First-principles data

## Pd4CuHg3 (space group P4/mmm)
r2SCAN meta-GGA results
volume: 16.4 Å³/atom

## tetragonal ordered InAs$_{0.5}$P$_{0.5}$ (space group P$\bar{4}$m2, #115)
r²SCAN+rVV10 results
net magnetic moment: 0.00 μB/atom

## rhombohedral Mg$_{3}$Al$_{2}$Se$_{6}$ (space group R$\bar{3}$m, #166)
HSE06 hybrid DFT results
computed least direct gap: 2.13 eV

## cubic Fe$_{2}$TiSi(331) slab (space group Fm$\bar{3}$m, #225), NSP calculation
r2SCAN meta-GGA results
surface energy: 3.34 J/m2

## cubic Fe$_{3}$Ir$_{13}$ (space group Im$\bar{3}$m, #229)
r2SCAN meta-GGA results
remark: the magnetic order is undecided
net magnetic moment: 0.21 μB/atom

## orthorhombic MgRh$_{8}$Sn$_{2}$ (space group Immm, #71)
r2SCAN meta-GGA results
bulk modulus: 186 GPa

## Cs2MnS2 (space group Ibam)
r2SCAN meta-GGA results
net magnetic moment: 0.00 μB/atom

## orthorhombic VCr$_{2}$C$_{2}$(131) slab (space group Cmcm, #63), NSP calculation
DFT (PBEsol) results
surface energy: 2.73 J/m2

## Al2MoF9 (space group P-3m1)
r²SCAN+U results
formation energy: -3.49 eV/atom

## phase II Na$_{2}$SO$_{4}$
r2SCAN meta-GGA results
density: 2.73 g/cm³
energy above competing phases: 6 meV/atom
cohesive energy: 4.32 eV/atom
experiment: Na2SO4 (Fddd): density 2.68 g/cm³ (anhydrous), cohesive energy 2877.2 kJ/mol (enthalpy of atomisation at 298 K)

## cubic PaN (space group Fm$\bar{3}$m, #225)
r2SCAN meta-GGA results
density: 13.46 g/cm³
energy above competing phases: -160 meV/atom
cohesive energy: 7.37 eV/atom
states at Fermi level: 0.55 per eV per atom

## Hg2SnSiP4 (space group I-4)
r2SCAN meta-GGA results
net magnetic moment: 0.00 μB/atom

## tetragonal Ti$_{6}$Ga$_{2}$C (space group P4/mmm, #123)
DFT (PBEsol) results
formation energy: -0.52 eV/atom

## SrB2C2 (space group I4/mcm)
HSE06 hybrid DFT results
computed least direct gap: 1.41 eV

## hexagonal V$_{2}$GaN (space group P6$_{3}$/mmc, #194)
r²SCAN+DMFT at 600 K with a fixed double counting results
magnetic ions' share of the states at the poorer edge of the gap by DMFT, taken as 0 if there is no gap or a wide band sets it: 0.00 %

## monoclinic NaYO$_{2}$ (space group C2/c, #15)
r2SCAN meta-GGA results
formation energy: -3.07 eV/atom

## β-GaO(OH)
r2SCAN meta-GGA results
formation energy: -1.71 eV/atom
experiment: GaO(OH) (Pnma): formation enthalpy -705.1 kJ/mol (powder, from solubility measurements and heat-capacity entropy)

## MnTi3Se6 (space group R-3)
r²SCAN+rVV10 results
shear modulus: 40 GPa
Young's modulus: 96 GPa

## monoclinic ordered Hg$_{0.5}$Cd$_{0.5}$Te$_{0.25}$S$_{0.75}$ (space group C2, #5)
r²SCAN+rVV10 results
net magnetic moment: 0.00 μB/atom

## orthorhombic TaVAl (space group Imma, #74)
r2SCAN meta-GGA results
bulk modulus: 171 GPa

## monoclinic Nd$_{2}$OsSi$_{2}$(20$\bar{1}$) slab (space group C2/m, #12)
r²SCAN+rVV10 results
work function: 2.71 eV

## orthorhombic Cs$_{3}$Au (space group Cmcm, #63)
optB86b-vdW results
net magnetic moment: 0.00 μB/atom

## orthorhombic Tl$_{2}$LaBr$_{5}$ (space group Pnma, #62)
r2SCAN meta-GGA results
bulk modulus: 20 GPa

## CoC4H2O4·3H2O (space group P-1)
r²SCAN+U+rVV10 results
density: 2.07 g/cm³
energy above competing phases: 110 meV/atom

## triclinic PdSe$_{6}$I$_{2}$ (space group P$\bar{1}$, #2)
DD-r²SCANH with spin-orbit coupling results
computed band gap: 1.10 eV

## hexagonal Li$_{2}$S (space group P6$_{3}$/mmc, #194)
HSE06 hybrid DFT results
computed band gap: 4.67 eV

## orthorhombic RbSrBr$_{3}$ (space group Cmcm, #63)
r2SCAN meta-GGA results
net magnetic moment: 0.00 μB/atom

## AgFeF5 (space group C2/c)
r2SCAN meta-GGA results
largest atomic moment: 3.87 μB
magnetisation: 0.00 T
lead of parallel spins over the best other order: -184 meV per magnetic atom

## rhombohedral Sr$_{3}$Y$_{4}$O$_{9}$ (space group R3, #146)
r²SCAN+rVV10 results
net magnetic moment: 0.00 μB/atom

## tetragonal V$_{2}$WO$_{6}$ (space group P4$_{2}$/mnm, #136)
r2SCAN meta-GGA results
volume: 10.5 Å³/atom
experiment: volume 10.55 Å³/atom (diffraction)

## tetragonal TaNiPt$_{2}$(213) slab (space group I4/mmm, #139), NSP calculation
r2SCAN meta-GGA results
work function: 4.88 eV

## triclinic Ba$_{4}$Ti$_{11}$O$_{26}$ (space group P1, #1)
r²SCAN+U results
density: 4.62 g/cm³
energy above competing phases: 24 meV/atom